First-principles data

MgZnF4 (Cmmm), neutral H in an interstitial position, in-plane biaxial strain of -2%, (001)-oriented ({001} in the tetragonal setting), supercell size 24 atoms by PBE (remark: doubtful) => largest atomic spin magnetic moment 0.239 μB
Ge3N4 (P31c), C substituting for N (site 2 of 4), 1/16 substitution by PBE => largest atomic spin magnetic moment 0.248 μB
NiO8ICl (R3), sheet, 1 layer by r²SCAN+rVV10 => largest atomic spin magnetic moment 1.657 μB
CoAl2O4 (Fd-3m) by r²SCAN+rVV10 => largest atomic spin magnetic moment 2.633 μB; vs measured: ordered moment 1.9 μB (spinel, for Co, 3 K, neutron powder diffraction)
O3-KCrS2, (11-20) surface plane, 7.2 Å thick film by PBE => largest atomic spin magnetic moment 3.069 μB
LaYAl2O6 (R32), Cd substituting for Al, 1/8 substitution by r²SCAN+rVV10 (remark: doubtful: the cell's symmetry or starting geometry may have kept it from a lower structure) => largest atomic spin magnetic moment 0.126 μB
olivine-type Mn2SiS4 by PBEsol (remark: not the ground state) => largest atomic spin magnetic moment 4.324 μB
ilmenite NiTiO3 (R-3) by r2SCAN (remark: not the ground state) => largest atomic spin magnetic moment 1.627 μB; vs measured: ordered moment 2.2 μB (trigonal, for Ni, 4.2 K)